Computed values

## ThAl4C4 (space group I4/m)
r2SCAN+SOC results
remark: doubtful: the gap is so narrow that the bands may be crossed or inverted
computed bandgap: 0.1 eV

## H$_{4}$MgO$_{4}$Zn (space group No. 12), +1.5% strain along the [010] axis, no transverse cell relaxation
PBEsol+D3(BJ) results
computed bandgap: 2.9 eV

## Ba$_{2}$O$_{6}$TiZr (space group No. 123), -1.6% (100) biaxial strain
r2SCAN results
computed bandgap: 2.7 eV
measured: unstrained Ba2O6TiZr (alloy, Pm-3m): band gap = 3.3 eV (diffuse reflectance)

## Cd$_{2}$MgO$_{6}$W (space group No. 87)
r2SCAN results
computed bandgap: 2.4 eV

## PdPbBi (space group I4mm)
LDA (VWN) results
computed bandgap: 0.0 eV

## LaO$_{12}$Sb$_{5}$ (space group No. 166)
PBE results
computed bandgap: 3.1 eV

## GeO$_{4}$Si (space group No. 69)
HSE06@PBE results
computed bandgap: 6.1 eV

## HfS$_{2}$Se$_{2}$Sn (space group No. 156)
HSE06@PBE results
computed bandgap: 1.3 eV